Q: What does PBEsol give for ordered In0.5GaAl0.5Se3 (R3) (+0.8% (0001) biaxial strain) (remark: doubtful)?
A: The electronic density of states near the Fermi level (within about 0.2 eV) is 0.014 states/eV per atom.

Task: estimate the LAK result for Th2SbPTe2 (P-4m2).
Answer: electronic density of states near the Fermi level (within about 0.2 eV) 0.283 states/eV per atom

Task: estimate the PBEsol result for calcite-type vanadium borate (R-3c) (-1% (0001) biaxial strain).
Answer: electronic density of states near the Fermi level (within about 0.2 eV) 0.390 states/eV per atom, spin polarization near the Fermi level 100 %, highest spin moment of any atom 1.888 Bohr magnetons, elastic strain energy 2.274 meV atom⁻¹ and mean in-plane stress σ∥ (positive = tensile) -4.249 GPa

Q: What does LDA (VWN) give for Ge2VSbTe5 (P3m1)?
A: The electronic density of states near the Fermi level (within about 0.2 eV) is 0.451 states/eV per atom, the spin polarization near the Fermi level is 91.35 % and the highest spin moment of any atom is 1.977 Bohr magnetons.

Task: estimate the PBEsol result for KLaRu2O6 (I-42m) (-1.5% (001) biaxial strain).
Answer: electronic density of states near the Fermi level (within about 0.2 eV) 0.589 states/eV per atom, spin polarization near the Fermi level -10.95 %, highest spin moment of any atom 1.017 Bohr magnetons, elastic strain energy 5.087 meV atom⁻¹ and mean in-plane stress σ∥ (positive = tensile) -4.559 GPa

Task: estimate the PBEsol result for Co3Ti2Si4 (P-3m1).
Answer: electronic density of states near the Fermi level (within about 0.2 eV) 0.701 states/eV per atom

Task: estimate the PBE result for Ni2CuSn (Ama2) (+0.5% biaxial strain in the (001) plane).
Answer: electronic density of states near the Fermi level (within about 0.2 eV) 0.645 states/eV per atom, elastic strain energy 0.567 meV atom⁻¹ and mean in-plane stress σ∥ (positive = tensile) 1.203 GPa

Task: estimate the PBE result for LaFeO3 (R-3c).
Answer: electronic density of states near the Fermi level (within about 0.2 eV) 0.538 states/eV per atom, spin polarization near the Fermi level -63.34 % and highest spin moment of any atom 2.507 Bohr magnetons
Experimentally, LaFeO3 (orthorhombic perovskite, Pnma) has an ordered moment of 4.6 μB (for Fe).

Task: estimate the optB88-vdW result for ordered NiAs0.5Sb0.5 (P-6m2) (at a pressure of 4 GPa).
Answer: electronic density of states near the Fermi level (within about 0.2 eV) 0.562 states/eV per atom and mean Fermi speed 5.636 10⁵ m/s

Task: estimate the PBE+rVV10L result for Zr3MoN4 (Cmmm).
Answer: electronic density of states near the Fermi level (within about 0.2 eV) 0.315 states/eV per atom

Task: estimate the rev-vdW-DF2 result for NbW2SnSi5 (Cm).
Answer: electronic density of states near the Fermi level (within about 0.2 eV) 0.294 states/eV per atom

Task: estimate the rVV10 result for ordered Ge0.5SiSn0.5C (P3m1).
Answer: electronic density of states near the Fermi level (within about 0.2 eV) 0.316 states/eV per atom

Q: What does PW91 give for palladium monosilicide (P2_13)?
A: The electronic density of states near the Fermi level (within about 0.2 eV) is 0.311 states/eV per atom.

Q: What does SCAN give for MnFe2Co (Pmmm)?
A: The electronic density of states near the Fermi level (within about 0.2 eV) is 0.937 states/eV per atom, the mean Fermi speed is 2.928 10⁵ m/s, the spin polarization near the Fermi level is 13.79 % and the highest spin moment of any atom is 2.770 Bohr magnetons.

Task: estimate the AM05 result for a 2D sheet of CuC2N2S2.
Answer: electronic density of states near the Fermi level (within about 0.2 eV) 0.266 states/eV per atom

Task: estimate the WC result for a 2D sheet of cupric oxide.
Answer: electronic density of states near the Fermi level (within about 0.2 eV) 0.606 states/eV per atom